Simulation summary

When tetragonal Ba<sub>3</sub>CoO<sub>5</sub> [#140] is calculated with r2SCAN+rVV10, the D<sub>calc</sub> is 6.03 g cm⁻³ and the atomisation energy per atom is 5.35 eV atom⁻¹.

When tetragonal KHfO<sub>2</sub>F [#123] is calculated with HSE06 hybrid DFT, the calculated VBM–CBM gap is 4.6 eV.

When tetragonal EuPt<sub>2</sub>H<sub>6</sub> [#123] is calculated with r2SCAN meta-GGA, the mean atomic volume is 11 Å³/atom.

We ran r2SCAN meta-GGA on tetragonal Ba<sub>2</sub>MoO<sub>4</sub> [#139] and found that its largest local moment is 0.91 Bohr magnetons, its magnetic polarization J is 0.00 T, its magnitude of the spin polarization at the Fermi level is 0.0 % and its energy gain of the FM state over the most stable alternative spin configuration is -59 meV per magnetic atom.

We ran r2SCAN meta-GGA on Gd3Pt4Se [P4/mmm] and found that its mean atomic volume is 21 Å³/atom.

We ran HSE06 hybrid DFT on monoclinic Cs<sub>2</sub>As<sub>4</sub>O<sub>7</sub> [#5] and found that its calculated minimum direct energy gap is 4.83 eV.

We ran DFT (PBE) on orthorhombic BaZnS<sub>2</sub> [#62] and found that its calculated VBM–CBM gap is 2.0 eV.

When triclinic Ni<sub>9</sub>O<sub>10</sub> [#2] is calculated with r2SCAN+U, the largest local moment is 1.66 Bohr magnetons, the magnetic polarization J is 0.00 T and the energy gain of the FM state over the most stable alternative spin configuration is -71 meV per magnetic atom.

We ran HSE06 hybrid DFT on Sr2Hf2Ta2O11 [P-1] and found that its calculated minimum direct energy gap is 5.38 eV and its D<sub>calc</sub> is 8.23 g cm⁻³.

When PbC6ClF [P1] is calculated with r2SCAN+rVV10, the ΔE<sub>f</sub> is -0.6 eV atom⁻¹.

When KCuHfS3 [Cmcm] is calculated with DFT (PBE), the ΔE<sub>f</sub> is -1.3 eV atom⁻¹.

We ran DFT-LDA on cubic LiCa<sub>2</sub>Tl [#225] (compare: elements) and found that its DFT-LDA atomic volume is 26.09 Å³/atom and its energy of formation ΔE<sub>f</sub> (DFT-LDA) is -0.379 eV atom⁻¹.

As measured, Zn2P2S6 (C2/m) has a band gap of 3.5 eV. When Zn2P2S6 [C2/m] is calculated with HSE06 hybrid DFT, the calculated VBM–CBM gap is 3.2 eV.

Measurements on CaCO3 (R-3c) find a cohesive energy of 2849.3 kJ/mol, or 5.9062 eV per atom (298 K, enthalpy of atomisation at 298.15 K). Measurements on CaCO3 (calcite, R-3c) find a density of 2.71 g/cm³ (298 K). When monoclinic CaCO<sub>3</sub> [#11] is calculated with r2SCAN+rVV10, the D<sub>calc</sub> is 2.92 g cm⁻³, the decomposition energy (negative if stable) is 22 meV atom⁻¹ and the atomisation energy per atom is 6.16 eV atom⁻¹.

When BaSeF6 [R-3m] is calculated with r2SCAN+rVV10, the mean atomic volume is 15 Å³/atom.

When orthorhombic CrTiV<sub>3</sub>N<sub>5</sub> [#38] is calculated with DFT (PBE), the K<sub>0</sub> is 322 GPa.

We ran r2SCAN+rVV10 on GdAlBr [P-3m1] and found that its total magnetic moment per atom is 0.0 Bohr magnetons per atom.

When monoclinic K<sub>2</sub>IrBr<sub>2</sub>F<sub>4</sub> [#12] is calculated with r2SCAN meta-GGA, the ΔE<sub>f</sub> is -2.0 eV atom⁻¹.

Experimentally, Ag3P11 (Cm) has a volume of 20.31 Å³/atom (diffraction). We ran r2SCAN meta-GGA on monoclinic Ag<sub>3</sub>P<sub>11</sub> [#8] and found that its mean atomic volume is 21 Å³/atom.

When tetragonal LiNiPtGa<sub>4</sub> [#123] is calculated with r2SCAN meta-GGA, the D<sub>calc</sub> is 8.91 g cm⁻³, the decomposition energy (negative if stable) is -17 meV atom⁻¹, the atomisation energy per atom is 3.88 eV atom⁻¹ and the DOS at E<sub>F</sub> is 0.31 per eV per atom.

When tetragonal CeHfO<sub>4</sub> [#115] is calculated with r2SCAN meta-GGA, the mean atomic volume is 12 Å³/atom.

We ran r2SCAN meta-GGA on tetragonal Rb<sub>2</sub>HgPdF<sub>6</sub> [#127] and found that its calculated VBM–CBM gap is 1.5 eV.

We ran DFT (PBE) on rhombohedral CsReF<sub>6</sub> [#166] and found that its D<sub>calc</sub> is 4.40 g cm⁻³, its decomposition energy (negative if stable) is -66 meV atom⁻¹, its atomisation energy per atom is 4.38 eV atom⁻¹ and its DOS at E<sub>F</sub> is 1.68 per eV per atom.

When monoclinic LiSrScF<sub>6</sub> [#14] is calculated with r2SCAN meta-GGA, the ΔE<sub>f</sub> is -4.0 eV atom⁻¹.

We ran r2SCAN meta-GGA on TaMoNi6 [Pmm2] and found that its D<sub>calc</sub> is 11.10 g cm⁻³, its decomposition energy (negative if stable) is 0 meV atom⁻¹, its atomisation energy per atom is 5.39 eV atom⁻¹ and its DOS at E<sub>F</sub> is 0.66 per eV per atom.

When triclinic LiCdBO<sub>3</sub> [#2] is calculated with HSE06 hybrid DFT, the calculated minimum direct energy gap is 4.26 eV.

We ran HSE06 hybrid DFT on cubic Tl<sub>2</sub>MgO<sub>4</sub> [#227] and found that its calculated minimum direct energy gap is 1.76 eV and its D<sub>calc</sub> is 8.51 g cm⁻³.

We ran r2SCAN meta-GGA on orthorhombic YNi<sub>2</sub>Al<sub>3</sub> [#63] and found that its ΔE<sub>f</sub> is -0.6 eV atom⁻¹.

We ran r2SCAN meta-GGA on orthorhombic MgZrF<sub>6</sub> [#74] and found that its mean atomic volume is 20 Å³/atom.

We ran r2SCAN+U on CrAsO3 [Pnma] and found that its D<sub>calc</sub> is 5.50 g cm⁻³ and its decomposition energy (negative if stable) is 139 meV atom⁻¹.

We ran r2SCAN meta-GGA on orthorhombic RbTcClF<sub>4</sub> [#46] and found that its ΔE<sub>f</sub> is -2.4 eV atom⁻¹.

In the lab, MgWO4 (P2/c) shows a density of 6.89 g/cm³. We ran r2SCAN meta-GGA on tetragonal MgWO<sub>4</sub> [#141] and found that its D<sub>calc</sub> is 5.94 g cm⁻³, its decomposition energy (negative if stable) is 135 meV atom⁻¹ and its atomisation energy per atom is 6.03 eV atom⁻¹.